DFT results

fluorite-type LaH₂ in Fm3̄m, cubic by GGA-PBE => atomic volume 15 Å³ per atom [observed: volume = 15.17 Å³/atom (diffraction)]
Nb₂VN₃ in P6̄m2, hexagonal by r²SCAN => atomic volume 10 Å³ per atom
rock salt BiY by GGA-PBE => atomic volume 32 Å³ per atom
zinc blende CdSe by CHGNet 0.3.0 (machine-learned potential) => atomic volume 30 Å³ per atom [observed: CdSe (P63mc): volume = 28.05 Å³/atom (diffraction)]